{"formula": "CdZn2O3", "sg": "P63mc", "case": "N substituting for O (next to 3 Cd and 1 Zn), 1 in 18", "xc": "PBE", "total spin moment ms of the cell [μB]": 1.096, "maximum local spin moment [μB]": 0.444}
{"formula": "Co1 Cu1 V1", "sg": "No. 107", "case": "(100) surface, 7.5 Å film", "xc": "PBE", "E_surf [J/m2]": 2.48}
{"formula": "Cl8 Hf1 Sn1", "sg": "No. 3", "xc": "SevenNet-0+D3(BJ) (machine-learned potential)", "formation enthalpy [eV atom⁻¹]": -1.58}
{"formula": "ordered Sn0.5Ge0.1Si0.4", "sg": "No. 8", "case": "Li(i)×, 30-atom cell", "xc": "PBEsol", "D(E) averaged from about 0.4 eV below to about 0.4 eV above EF [states/eV per atom]": 0.243}
{"formula": "O4 Ti1 V1", "sg": "No. 65", "case": "(010) surface, 6.6 Å film", "xc": "PBEsol", "remark": "doubtful: it includes the strain energy of another functional's geometry", "E_surf [J/m2]": 0.45}
{"formula": "Ba1 O6 Sn1 Zr2", "sg": "No. 25", "xc": "PBEsol", "cell length a [angstrom]": 4.158, "b-axis lattice constant [angstrom]": 8.320, "c [angstrom]": 4.212, "crystallographic density Dx [g/cm³]": 6.090, "mean nearest-neighbor separation [angstrom]": 2.156, "average distance from Zr to its 6 nearest neighbors [angstrom]": 2.104}
{"formula": "Ge1 Mo1", "sg": "No. 198", "case": "(001) surface, 9.9 Å film", "xc": "PBE", "remark": "doubtful: it includes the strain energy of another functional's geometry", "E_surf [J/m2]": 1.69}
{"formula": "C2 Hf1 Si1", "sg": "No. 156", "case": "(11-20) surface, 8.4 Å film", "xc": "HSE06@PBE", "E_vac − E_CBM [eV]": 2.20}
{"formula": "ordered HfS0.5Se0.5Te", "sg": "No. 6", "xc": "PBE+D3(BJ)", "D(E) averaged from about 0.2 eV below to about 0.2 eV above EF [states/eV per atom]": 0.197}
{"formula": "Ni1 Pd1 Si2", "sg": "No. 4", "case": "(001) surface, 13.9 Å film", "xc": "PBE", "WF [eV]": 4.67}
{"formula": "As2 Cd2 Eu1", "sg": "No. 164", "case": "Ba(Eu), 1 in 6", "xc": "r²SCAN", "D(E) averaged from about 0.4 eV below to about 0.4 eV above EF [states/eV per atom]": 0.279, "spin polarisation of the electronic states near the Fermi level [%]": 76.85, "total spin moment ms of the cell [μB]": 34.89, "maximum local spin moment [μB]": 6.854}
{"formula": "ordered In0.5Ga0.5P0.75As0.25", "sg": "No. 160", "case": "In(Ga)× (next to 1 As and 3 P), 32-atom cell, from the pure elements", "xc": "r2SCAN+D4", "remark": "doubtful: it includes the strain energy of another functional's geometry", "defect formation energy [eV]": 0.07}
{"formula": "N3 Ti2 Zr1", "sg": "No. 71", "case": "(010) surface, 4.4 Å film", "xc": "r²SCAN", "D(E) averaged from about 0.2 eV below to about 0.2 eV above EF [states/eV per atom]": 0.530}
{"formula": "Ge2 Si9 Sn1", "sg": "No. 8", "xc": "PBEsol", "crystallographic density Dx [g/cm³]": 3.331, "mean nearest-neighbor separation [angstrom]": 2.375, "cell length a [angstrom]": 6.807, "b-axis lattice constant [angstrom]": 11.79, "c [angstrom]": 6.806, "interaxial angle β in the conventional cell [degrees]": 109.4}
{"formula": "orthorhombic barium hydride", "case": "Sc(Ba), 1 in 8", "xc": "PBEsol", "substitution energy E_sub [eV]": 0.89}
{"formula": "Nb1 O8 Ti2 V1", "sg": "No. 1", "case": "H(i)×, 36-atom cell", "xc": "HSEsol", "calculated maximum gap around the Fermi energy [eV]": 1.884, "calculated electronic gap between occupied and empty levels [eV]": 0.312, "maximum local spin moment [μB]": 1.457}
{"formula": "PdSe2 (palladium diselenide)", "sg": "No. 205", "case": "(100) surface, 6.2 Å film", "xc": "PET-OMat-S (machine-learned potential)", "E_surf [J/m2]": 0.19}
{"formula": "MgCdZn6O8", "sg": "Imm2", "xc": "PBE", "average volume per atom [Å³/atom]": 13.5}
{"formula": "WTe2 (tungsten ditelluride)", "case": "I(Te) in a sheet, under +2% of biaxial strain in its plane, 7.14% I", "xc": "PBEsol", "remark": "doubtful: the moment doesn't fit the electron count, so bands are partly filled on this k-mesh", "total spin moment ms of the cell [μB]": 0.542, "maximum local spin moment [μB]": 0.080}
{"formula": "Ni1 Pt1 Si2", "case": "(110) surface slab, about 9 Å thick", "xc": "PBE", "D(E) averaged from about 0.2 eV below to about 0.2 eV above EF [states/eV per atom]": 0.213}
{"formula": "Ag1 Cu1 Na6 O4", "sg": "No. 148", "xc": "PBEsol+U", "conduction-band effective mass [mₑ]": 0.70}
{"formula": "Ca3 Ge1 O1", "sg": "No. 74", "xc": "PBE+D3(BJ)", "remark": "doubtful: the gap is so narrow that the bands may be crossed or inverted", "calculated energy band gap [eV]": 0.04, "experiment": "optical gap = 0.8 eV (from a Tauc plot for a direct gap, at room temperature, by diffuse reflectance, on a pressed powder)"}
{"formula": "Bi2 S1 Se1 Te1", "sg": "No. 160", "xc": "LDA", "remark": "without LO-TO splitting", "ω_max(Γ) [cm^-1]": 205}
{"formula": "Bi1 Sb1 Te3", "case": "Vac(Te)× (next to 1 Bi and 2 Sb) in a sheet, 20-atom cell, from the pure elements", "xc": "MACE-MPA-0 (machine-learned potential)", "defect formation energy [eV]": 1.08}